Simulation summary

We ran GFN1-xTB (tight binding) on rhombohedral AsGa₂P (R3m) and found that its K0 is 62 GPa.

We ran DFT-PBEsol on Fe3Co10Pd (P3m1) and found that its ΔHf is 0.08 eV/atom.

When orthorhombic FePd₃ (Pmmm) is calculated with DFT-PBEsol, the VRH Poisson's ratio is 0.341, the aggregate compressional wave velocity VP is 5.133 km/s, the vt (polycrystal) is 2.520 km/s and the θD from elastic constants is 350.0 K.

When monoclinic N₂NbTa (Cm) is calculated with MACE-MPA-0 (machine-learned potential), the volume per atom is 10.9 A^3/atom.

We ran PBE+U on hexagonal As₄Gd₅Ni₉P₃ (P6̄) and found that its a-axis length is 9.773 Å and its unit-cell edge length c is 4.051 Å.

We ran DFT-PBE on monoclinic Al₃InN₄ (C2/m) and found that its density ρ is 5.414 g/cm^3, its mean nearest-neighbour (NN) spacing is 2.048 Å, its a-axis length is 9.959 Å, its lattice parameter b is 2.988 Å, its unit-cell edge length c is 5.267 Å and its conventional-cell β is 99.76 deg.

We ran PET-OMat-S (machine-learned potential) on Ru2Co3Cu5 (P-6m2) (+2% biaxial strain in the (10-10) plane) and found that its E(ε) − E(0) is 8.644 meV per atom and its average in-plane stress (σxx + σyy)/2 (tensile > 0) is 5.543 GPa.

We ran DFT-r2SCAN on tetragonal AuCs₂I₆Tl (P4/mmm) and found that its ΔHf is -1.03 eV/atom.

When trigonal BiSbTe₂ (P3m1) (+2.4% [11̄00] uniaxial strain) is calculated with DFT (LDA), the E(ε) − E(0) is 2.618 meV per atom and the applied uniaxial stress (σ > 0 for tension) is 1.071 GPa.

When MoRu2Al (Fm-3m) (at 3 GPa) is calculated with DFT-PBEsol, the volume per atom is 13.7 A^3/atom.

We ran DFT-PBEsol on tetragonal Cs₂NbO₆Ta (P4/mmm) and found that its lowest zone-center optical phonon frequency (negative if imaginary) is -339.6 cm-1, its average ε∞ is 7.010 and its long-wavelength index of refraction (isotropic average) is 2.648.

When alpha-GeTe (R3m) is calculated with r²SCAN+rVV10 (remark: without LO-TO splitting), the highest phonon wavenumber at q = 0 (without LO–TO splitting) is 150 cm-1. In the lab, it shows a highest zone-centre phonon of 127 cm⁻¹ (rhombohedral ferroelectric, Raman scattering).

When orthorhombic FeO₆Sb₂Ti (Pmm2) is calculated with DFT-PBEsol (remark: not the ground state), the magnetization M is 0.40 μB per atom.

When monoclinic N₆Nb₃Ta₂Ti (Cm) is calculated with PET-MAD-S 1.6 (machine-learned potential) (remark: without LO-TO splitting), the highest phonon wavenumber at q = 0 (without LO–TO splitting) is 624 cm-1.

When trigonal BaCd₂Sb₂ (P3̄m1) is calculated with DFT-PBEsol, the volume per atom is 31.4 A^3/atom.

We ran MACE-MPA-0 (machine-learned potential) on tetragonal Al₂O₆SrTi (P4/mmm) (cell parameters taken from SrAl₂HfO₆) and found that its stiffness matrix element C44 is 83.79 GPa, its VRH Poisson's ratio is 0.260, its aggregate compressional wave velocity VP is 8.076 km/s, its vt (polycrystal) is 4.601 km/s and its θD from elastic constants is 699.9 K.

We ran DFT-PBE on AsGa (+3% [110] uniaxial strain) and found that its lowest zone-center optical phonon frequency (negative if imaginary) is 239.9 cm-1.

We ran DFT (LDA) on rhombohedral Sb₂Se₂Te (R3m) and found that its lowest zone-center optical phonon frequency (negative if imaginary) is 54.98 cm-1.

When orthorhombic MoO₉W₂ (Cmmm) ((001) biaxial strain, ε∥ = +3.6%, ε⊥ = 0) is calculated with HSE06@PBE, the calculated band gap Eg is 1.81 eV.

When monoclinic O₆PbTe₂ (P2₁/c) is calculated with PW91, the harmonic average of the effective mass of holes over crystal directions is 2.014 mₑ.

When alpha-P₂Zn₃ ((001)-plane biaxial strain: +1.6%) is calculated with HSE06@PBE, the calculated minimum vertical band gap is 0.815 eV. Experimentally, unstrained P2Zn3 (tetragonal, P42/nmc) has a band gap of 1.5 eV (direct).

When orthorhombic Mo₂Si₆W (C222) (-2% [100] uniaxial strain) is calculated with DFT-PBEsol (remark: without LO-TO splitting), the highest phonon wavenumber at q = 0 (without LO–TO splitting) is 425 cm-1.

When Ti3Nb3Al2C4 (P-3m1) (+2% biaxial strain in the (0001) plane) is calculated with PET-OMAD-S (machine-learned potential), the E(ε) − E(0) is 10.32 meV per atom and the average in-plane stress (σxx + σyy)/2 (tensile > 0) is 6.208 GPa.

When trigonal PtSeTe (P3m1) is calculated with DFT (LDA), the ΔHf is -0.31 eV/atom.

We ran DFT (LDA) on orthorhombic BrCl₂PbTl (Pmma) and found that its calculated band gap Eg is 1.66 eV.

We ran DFT-PBE on InAlPSb (R3m) (+2% biaxial strain in the (0001) plane, other dimensions held) and found that its density of electronic states g(E) within roughly 0.2 eV on either side of the Fermi level is 0.078 states/eV per atom, its E(ε) − E(0) is 7.994 meV per atom and its average in-plane stress (σxx + σyy)/2 (tensile > 0) is 2.171 GPa.

When tetragonal MgSb₂ (I4/mmm) is calculated with DFT-PBEsol, the volume per atom is 24.2 A^3/atom.

When orthorhombic GeO₈SnZr₂ (Cmm2) is calculated with MACE-MPA-0 (machine-learned potential), the lowest zone-center optical phonon frequency (negative if imaginary) is 90.29 cm-1.

We ran DFT-PBE on Mg7Ti (P-6m2) (+1.5% biaxial strain in the (0001) plane, other dimensions held) and found that its mean nearest-neighbour (NN) spacing is 3.109 Å, its shortest bond length from Ti to its first coordination sphere is 3.083 Å and its maximum distance from Ti to its first-shell neighbors is 3.226 Å.

When SrAg2Si2 (I4/mmm) (-1% biaxial strain in the (001) plane) is calculated with DFT-PBEsol, the out-of-plane strain normal to (001) is 0.881 %.

We ran DFT-PBE on orthorhombic Al₄GaP₅ (Imm2) (+0.5% [010] uniaxial strain) and found that its calculated minimum vertical band gap is 1.645 eV.

We ran PET-MAD-S 1.6+D3(BJ) (machine-learned potential) on monoclinic Hf₃Se₈Zr (C2/m) (C2/m ordering) and found that its volume per atom is 25.2 A^3/atom.